Q: What does WC give for a neutral Ga vacancy (site 3 of 5) in Ga5As4Sb (space group Cm) (30-atom cell, from the pure elements) (remark: doubtful: it includes the strain energy of another functional's geometry)?
A: The defect formation energy is 1.15 eV.

Task: estimate the LDA result for the neutral N vacancy (site 7 of 16) in ordered Si2.25Ge0.75N4 (space group P1, triclinic) (28-atom simulation cell).
Answer: mean outward shift of the defect site's first shell of neighbours -0.090 Å and largest shift of a host atom 0.145 Å

Task: estimate the MACE-MPA-0 (machine-learned potential) result for Ta at the Hf position in HfNbSnS6 (space group P3m1, trigonal) (1/4 substitution) (remark: doubtful: it includes the strain energy of another functional's geometry).
Answer: substitution energy 1.76 eV

Task: estimate the MACE-MPA-0 (machine-learned potential) result for the neutral Ge vacancy (site 1 of 2) in GeSi2N4 (space group Pm, monoclinic) (28-atom host supercell, chemical potentials taken from the elemental phases).
Answer: defect formation energy 8.97 eV

Task: estimate the GGA-PBEsol result for In2Al3As5 (space group Imm2).
Answer: volume 24.9 Å³ per atom

Task: estimate the GGA-PBEsol result for ordered Zr0.5Ti0.5N (space group R-3m, rhombohedral).
Answer: calculated band gap 0.00 eV

Q: What does EAM (force field) give for the (100) surface of Ag3Al (space group I4/mmm) (4.0 Å film)?
A: The surface energy is 1.03 J/m².

Task: estimate the r2SCAN+D3(BJ) result for a 2D form of Hf2Sn2S3Se5 (space group Cm, monoclinic) (1-layer).
Answer: energy of formation -1.00 eV per atom

Q: What does r2SCAN+D3(BJ) give for ordered NbAs0.25P0.75 (space group C2, monoclinic)?
A: The density of states within about 0.4 eV of the Fermi level is 0.231 states/eV per atom.

Task: estimate the LDA result for Ga at the Zn position in ZnSiAs2 (space group R3m, rhombohedral) (7.69% Ga substitution).
Answer: density of states within about 0.4 eV of the Fermi level 0.163 states/eV per atom

Q: What does SevenNet-l3i5 (machine-learned potential) give for a SiO2(010) slab (space group Cc, monoclinic) (slab thickness = 13.2 Å)?
A: The surface energy is 1.73 J/m².
In experiments on SiO2 (phase not stated), the mean surface energy is 0.287 J/m² (surface free energy in vacuo).

Task: estimate the LDA result for a 2D form of ordered Sn0.5Ge0.5Se (space group P21/m, monoclinic) (2 layers thick).
Answer: ionization potential 4.92 eV

Task: estimate the rev-vdW-DF2 result for a 2D form of BN (space group Fmm2, orthorhombic) (1-layer).
Answer: electron affinity 1.60 eV
When BN (cubic, F-43m) is measured, the electron affinity is -0.3 eV.

Q: What does GGA-PBEsol give for a sheet of CrBr3?
A: The ionization potential is 6.12 eV.

Task: estimate the HSE06@PBE result for LiHS (space group Ama2, orthorhombic).
Answer: calculated widest gap near the Fermi level 4.495 eV and calculated gap between filled and empty levels 4.495 eV

Task: estimate the GGA-PBEsol result for C at the N position (next to 5 Hf and 1 Zr) in ordered Hf0.5Zr0.5N (space group P4/nmm, tetragonal) (1/16 substitution).
Answer: substitution energy 1.51 eV

Task: estimate the GGA-PBE result for a (110)-oriented film of NaCl (thickness: approx. 8 Å).
Answer: calculated band gap 4.32 eV

Task: estimate the GGA-PBEsol result for the (010) surface of Pt2GeCO2 (space group Pc) (10.8 Å film).
Answer: surface energy 0.24 J/m²

Task: estimate the SevenNet-l3i5 (machine-learned potential) result for P substituting for C (site 5 of 5) in SnSi4C5 (space group R3m) (1 in 15).
Answer: substitution energy 0.64 eV

Q: What does HSE06@PBE give for the (111) surface of Cs2HfCl6 (space group Fm-3m) (6.0 Å film)?
A: The calculated smallest direct gap is 5.927 eV.
Measurements on bulk Cs2HfCl6 (Fm-3m) find an optical gap of 5.6 eV (powder, photoluminescence excitation maximum of the intrinsic 375 nm emission).

Task: estimate the r²SCAN result for substitutional Ag in Cu (1/27 substitution).
Answer: substitution energy 0.54 eV

Task: estimate the GGA-PBE result for Cd substituting for Ga in Ti2GaAs3 (space group P-6m2) (1 in 4).
Answer: density of states within about 0.4 eV of the Fermi level 0.517 states/eV per atom

Q: What does LDA give for CsRbSn4Cl5Br5 (space group P1, triclinic)?
A: The energy of formation is -1.41 eV per atom.

Task: estimate the GGA-PBEsol result for a Zr2CS MAX phase(11-20) slab (slab thickness = 6.8 Å).
Answer: density of states within about 0.2 eV of the Fermi level 0.545 states/eV per atom

Q: What does GGA-PBE give for the (11-20) surface of CoFe (space group P-6m2) (3.7 Å film) (remark: not the ground state)?
A: The surface energy is 2.12 J/m².

Task: estimate the optB88-vdW result for PtNiZn2 (space group Pmmm) (remark: doubtful: it includes the strain energy of another functional's geometry).
Answer: energy of formation -0.38 eV per atom

Q: What does LDA give for a CdSiAs2(11-20) slab (space group R3m, rhombohedral) (slab thickness = 8.3 Å)?
A: The electron affinity is 4.65 eV.
Experiment gives CdSiAs2 (chalcopyrite, I-42d) an electron affinity of 3.85 eV.

Task: estimate the LDA result for ScInGa2O6 (space group R3, rhombohedral).
Answer: energy of formation -2.56 eV per atom

Task: estimate the r2SCAN+rVV10 result for ordered In0.5Ga0.5Se (space group P-3m1, trigonal) (remark: doubtful: it includes the strain energy of another functional's geometry).
Answer: energy of formation -0.63 eV per atom

Task: estimate the GGA-PBE result for Na5ReO6 (space group C2/m, monoclinic).
Answer: lattice constant a 5.746 Å, lattice constant b 9.841 Å and lattice constant c 5.669 Å
As measured, it has a = 5.688, c = 5.607 Å (on the paper's own axes).

Q: What does LDA give for the neutral Sb vacancy in La2SbBi (space group R-3m, rhombohedral) (28-atom host supercell, chemical potentials taken from the elemental phases) (remark: doubtful: it includes the strain energy of another functional's geometry)?
A: The defect formation energy is 3.32 eV.

Q: What does GGA-PBEsol give for a B3NP2(100) slab (space group Imm2, orthorhombic) (slab thickness = 4.5 Å)?
A: The calculated band gap is 0.00 eV.